According to rVV10, K2Li4BiAs (Pmm2) (remark: doubtful: the gap is so narrow that the bands may be inverted) has a hole effective mass (harmonic mean over directions) of 0.178 m₀.

At the BEEF-vdW level, Na3As-type tripotassium arsenide shows an atomic volume of 40.0 Å³ per atom. Measurements on it find a volume of 36.99 Å³/atom (diffraction).

At the HSE level, BaSrCa2Sb2O (I4mm) (-1.2% biaxial strain in the (001) plane) shows a min. optical phonon freq. at Γ (imag. as negative) of 65.28 cm^-1.

According to GW (G0W0 from r²SCAN), monoclinic MgCdHgZnS4 (Pm) has a theoretical E_gap of 2.40 eV.